Crystal & Space group & experiment & Theory & Remark & Average volume per atom [A^3/atom] \\
\hline
Ga$_{3}$PAsSb & Cmc2$_{1}$ & - & SevenNet-0 (machine-learned potential) & - & 24.5 \\
cubic perovskite SrFeO3 & Pm-3m & - & WC & - & 11.0 \\
Na$_{5}$AsO$_{4}$Te & P4/nmm & - & DFT-HSE06 & - & 20.2 \\
Ga2AlAsTe2S & Cm & - & MACE-MPA-0 (machine-learned potential) & - & 27.9 \\
Hf$_{3}$Ir$_{3}$Co$_{3}$AlIn$_{2}$ & Imm2 & - & SevenNet-0 (machine-learned potential) & - & 16.0 \\
Mo3S4Te2 & Cm & - & r2SCAN+rVV10 & - & 20.5 \\
SrNiAgGe & P4/nmm & - & DFT-PBEsol & - & 21.1 \\
LaAlGe$_{2}$ & P-3m1 & - & SevenNet-0 (machine-learned potential) & - & 23.3 \\
In2TeS4 & C2/m & - & rev-vdW-DF2 & - & 25.8 \\
MgBi$_{2}$O$_{4}$ & C2/m & - & r2SCAN+D4 & - & 14.8 \\
SiO2 & P6222 & volume = 13.23 Å³/atom (diffraction) & DFT-PBEsol & - & 13.9 \\
Hf$_{3}$ZnGa$_{3}$ & C2/m & - & DFT-PBEsol & - & 17.4 \\
HfPt4S4Se6 & C2/m & - & rVV10 & - & 21.7 \\
UReO$_{6}$ & P4/mmm & - & GAM & - & 15.9 \\
BaSr2Fe2O6 & I4/mmm & - & DFT-r2SCAN & not the ground state & 14.4 \\
ordered Ag$_{8}$Si$_{0.5}$Ge$_{0.5}$ & C2/m & - & PET-OMat-S (machine-learned potential) & - & 17.6 \\
CeIrGa3 & Fmm2 & - & DFT-PBEsol & - & 18.6 \\
Hf2NbIr9 & P-3m1 & - & SevenNet-0 (machine-learned potential) & - & 15.4 \\
BiSb$_{2}$As$_{5}$Te$_{6}$ & Pm & - & SCAN+rVV10 & doubtful: it relaxed to a cell whose proportions differ from the given one's by over 8% & 27.7 \\
Zr$_{2}$SiAsTe$_{2}$ & P-4m2 & - & rev-vdW-DF2 & - & 22.9 \\
La$_{2}$Cu$_{2}$Ga & P4/mbm & - & N12 & - & 22.4 \\
Mg5S3Te2 & Immm & - & PET-OMat-S (machine-learned potential) & - & 21.3 \\
Y2BiCu3O6 & C2/m & - & SevenNet-0+D3(BJ) (machine-learned potential) & - & 16.0 \\
CsCl-type LaTl & - & volume = 30.49 Å³/atom (diffraction) & DFT-r2SCAN & - & 31.5 \\
Cs$_{6}$Sn$_{2}$Bi$_{5}$Sb & P1 & - & DFT-PBEsol & doubtful: it relaxed to a cell whose proportions differ from the given one's by over 8% & 45.8 \\
Pd4Cu5 & I4/mmm & - & MACE-MPA-0 (machine-learned potential) & - & 13.7 \\
GdPd2Si3 & P6/mmm & - & DFT-PBEsol & - & 16.1 \\
TiSSe & Cmc2$_{1}$ & - & rVV10 & - & 21.3 \\
Cu$_{8}$Li$_{5}$Zn & C2/m & - & DFT-r2SCAN & - & 12.1 \\
K2NiF4-type Ba$_{2}$SnO$_{4}$ & - & volume = 16.17 Å³/atom (diffraction) & SevenNet-0 (machine-learned potential) & - & 17.1 \\
TlSe-type KInS$_{2}$ & - & KInS2 (C2/c): volume = 27.91 Å³/atom (diffraction) & PET-OMAD-S (machine-learned potential) & - & 24.8 \\
TaNb$_{2}$Mo$_{2}$W$_{6}$ & Cm & - & MACE-MPA-0 (machine-learned potential) & - & 16.5 \\